Simulation summary

Li3BiO4 in #13 by r2SCAN+rVV10 => volume 10.1 A^3/atom
CsPdSe in #12 by DFT (r2SCAN) => volume 32.3 A^3/atom
Ti3Al25 in #166 by DFT (r2SCAN) => volume 15.8 A^3/atom
Li5InO4 in #59 by hybrid DFT (HSE06) => volume 10.6 A^3/atom
NaCa4Ag2Te6 in #166 by DFT (r2SCAN) => volume 30.7 A^3/atom
Ba2Ca2SnTe5 in C2 by hybrid DFT (HSE06) => volume 37.4 A^3/atom
AgMnSn6O16 in Pmmm by DFT (r2SCAN) => volume 11.8 A^3/atom
UB6O12 in #14 by DFT (r2SCAN) => volume 18.0 A^3/atom
silver in #12, no spin by r2SCAN+rVV10 => volume 18.6 A^3/atom; vs measured: Ag (Fm-3m): volume = 17.05 Å³/atom (293 K, diffraction)
SrLaInS4 in #4 by r2SCAN+rVV10 => volume 26.3 A^3/atom
Y2Co3Si6 in #164 by DFT (r2SCAN) => volume 15.1 A^3/atom
pyrite-type palladium diarsenide by r2SCAN+rVV10 => volume 18.1 A^3/atom; vs measured: volume = 17.87 Å³/atom (diffraction)
LiTi2CO2 in #194 by DFT (r2SCAN) => volume 9.6 A^3/atom
ZrNb6Al5 in #191 by DFT (r2SCAN) => volume 17.4 A^3/atom
LaGaTe2 in #11 by r2SCAN+rVV10 => volume 29.4 A^3/atom
Cs2Sc6Ge6N3 in #147, no spin by DFT (r2SCAN) => volume 22.0 A^3/atom